Simulation summary

## vacancy-ordered double perovskite Rb2SnCl6 in Fm-3m
PBEsol results
calculated electronic band gap: 2.44 eV
lab value: optical gap 4.42 eV (powder, diffuse reflectance)

## HfTaSi (hafnium tantalum silicide) in Pnma
PBEsol results
calculated electronic band gap: 0.00 eV

## In2AlBN4 in Cm
HSE06@PBE results
calculated electronic band gap: 1.75 eV

## BaSrIrO4 in I4mm, +4.5% shear strain between [110] and [001]
PBEsol results
calculated electronic band gap: 0.00 eV

## W2Ru3 intermetallic in I4/mmm
PBEsol results
calculated electronic band gap: 0.00 eV

## ordered KSn0.5Ge0.5Cl3 in Pm, biaxial ε∥ = +0.75%, (100) plane
LAK results
calculated electronic band gap: 3.38 eV

## CdIn2Se2Te2 in C2
HSE06@PBE results
calculated electronic band gap: 1.30 eV

## Li4InGe in P-6m2
PBE results
calculated electronic band gap: 0.00 eV

## HfGeSi4N8 in R3m
r2SCAN results
calculated electronic band gap: 2.13 eV

## alpha-quartz silicon dioxide in P3121, -1% uniaxial deformation along [0001]
GLLB-SC results
calculated electronic band gap: 9.80 eV
lab value: unstrained SiO2 (hexagonal, P3121): band gap 8.9 eV (direct)

## dipotassium tritelluride (K2Te3) in Pnma, biaxial ε∥ = +0.75%, (001) plane
HSE06 results
remark: doubtful: the k-points may have missed a band edge, or a crossing of bands
calculated electronic band gap: 1.41 eV

## ordered InP0.75As0.125Sb0.125 in Cm, +3.38% [001]/[010] shear strain
PBE results
calculated electronic band gap: 0.00 eV

## Tl3NbSe4 (thallium niobium selenide) in I-43m, at the lattice parameters of Tl3VSe4
HSEsol results
calculated electronic band gap: 2.66 eV

## TiTaCSi in R3m, at the lattice parameters of ZrTaCSi
PBE results
calculated electronic band gap: 0.00 eV

## ordered RuGe0.5Si0.5 in P21, +1.5% (001) biaxial strain, out-of-plane dimension fixed
HSE06@PBE results
remark: doubtful: the step to a band edge, which was taken from another method's bands, may not hold here
calculated electronic band gap: 0.19 eV
lab value: unstrained RuGe0.5Si0.5 (alloy, P213): band gap 0.2 eV (electrical transport)

## Ta2NbMoC4 in Cm
PBE results
calculated electronic band gap: 0.00 eV

## YScInN3 (yttrium scandium indium nitride) in Cm
SCAN results
calculated electronic band gap: 1.40 eV

## B5AlN6 in P31m
HSE03 results
calculated electronic band gap: 6.24 eV

## trilithium antimonide (Li3Sb) in Fm-3m, biaxial ε∥ = -2.4%, (111) plane
GW (G₀W₀@PBEsol) results
calculated electronic band gap: 1.29 eV
lab value: unstrained Li3Sb (β, Fm-3m): band gap 1.25 eV

## cubic tripotassium antimonide, at the lattice parameters of K3Bi
HSE06 results
calculated electronic band gap: 1.27 eV
lab value: K3Sb (cubic, Fm-3m): band gap 1.4 eV (p-type)

## Pb2CuWS6 (lead copper tungsten sulfide) in I4/m
PBEsol results
calculated electronic band gap: 0.00 eV

## WSiC2 in Cm
PBE results
calculated electronic band gap: 0.00 eV

## potassium tantalum oxide (KTaO3) in Pm-3m, biaxial ε∥ = -2%, (001) plane
rSCAN results
calculated electronic band gap: 2.64 eV
lab value: unstrained KTaO3 (perovskite, Pm-3m): band gap 3.6 eV

## GeSi5C6 in P3m1, at the lattice parameters of SnSi5C6
PBEsol results
calculated electronic band gap: 1.68 eV

## H2CdO2 in Cm, +2% uniaxial strain along [100], other dimensions held
PBE results
calculated electronic band gap: 1.68 eV
lab value: H2CdO2 (P-3m1): band gap 4.45 eV (nanostructure, 40 nm, optical absorption)

## barium tritelluride (BaTe3) in P-421m
WC results
calculated electronic band gap: 0.68 eV

## HfZrSnS6 in P3m1, on the lattice of HfZrSnSe6
PBE+D3(BJ) results
calculated electronic band gap: 1.09 eV

## T2-V5B2Si
r2SCAN results
calculated electronic band gap: 0.00 eV

## Ta3CN2 in C2/m, uniaxial ε_[100] = +1%, ε⊥ = 0
PBEsol results
calculated electronic band gap: 0.00 eV

## cubic perovskite strontium hafnium oxide
r2SCAN results
calculated electronic band gap: 4.33 eV
lab value: band gap 6.1 eV (cubic perovskite)

## HfTiW2Mo2 in Imm2, +1% biaxial strain in the (001) plane
AM05 results
calculated electronic band gap: 0.00 eV

## Rb2MnTe2 in Ibam
PBE results
calculated electronic band gap: 0.99 eV